DFT results

1. Hg2SeTe (space group R3m), at 3 GPa: PET-OMAD-S (machine-learned potential) volume per atom 29.9 Å³ per atom
2. H₄FeO₂Cl₂ (space group C2/m, #12): PET-OMat-S (machine-learned potential) (remark: doubtful: it relaxed to a cell whose proportions differ from the given one's by over 8%) volume per atom 14.0 Å³ per atom; vs lab value: volume = 12.57 Å³/atom (diffraction)
3. GaAl₂N₃ (space group Cm, #8): GGA-PBEsol volume per atom 10.8 Å³ per atom
4. HfNbN₂ (space group P4/mmm, #123): MACE-MPA-0 (machine-learned potential) volume per atom 11.4 Å³ per atom
5. BaHfO₂Cl₂ (space group P4mm, #99): GGA-PBEsol volume per atom 18.7 Å³ per atom
6. GaAs (gallium arsenide) (space group P6₃/mmc, #194), at 4 GPa: PBE+D3(BJ) volume per atom 18.1 Å³ per atom; vs lab value: GaAs (F-43m) at ambient pressure: volume = 22.59 Å³/atom (diffraction)
7. MgAg₆Cl₈ (space group Fm3̄m, #225), -1.6% biaxial strain in the (110) plane: GFN1-xTB (tight binding) volume per atom 21.9 Å³ per atom
8. Sc₂Y₃GaN₆ (space group P4mm, #99): SevenNet-0 (machine-learned potential) volume per atom 13.1 Å³ per atom
9. ordered Sn₀.₁₂₅Si₀.₃₇₅Ge₀.₅ (space group P4̄3m, #215): GGA-PBEsol volume per atom 23.0 Å³ per atom
10. ordered LiTa₀.₅Nb₀.₅O₃ (space group I4mm, #107), -0.75% biaxial strain in the (001) plane: GGA-PBEsol volume per atom 12.2 Å³ per atom
11. beta-PbO2 (space group P42/mnm), -3% uniaxial strain along [001]: GGA-PBEsol volume per atom 14.0 Å³ per atom; vs lab value: unstrained PbO2 (P42/mnm): volume = 13.88 Å³/atom (diffraction)
12. ScTiO₃ (space group R3̄c, #167): GGA-PBEsol volume per atom 10.7 Å³ per atom
13. PbGe₃ (space group P3m1, #156): DFT-LDA volume per atom 26.2 Å³ per atom
14. L21 Ni₂CuSn: MACE-MPA-0 (machine-learned potential) volume per atom 13.3 Å³ per atom; vs lab value: volume = 13.05 Å³/atom (diffraction)
15. Pb₃C₂Ge (space group P3m1, #156): MACE-MPA-0 (machine-learned potential) volume per atom 22.6 Å³ per atom
16. HfZr₂SiO₈ (space group P4̄m2, #115), at 16 GPa: GGA-PBE volume per atom 10.1 Å³ per atom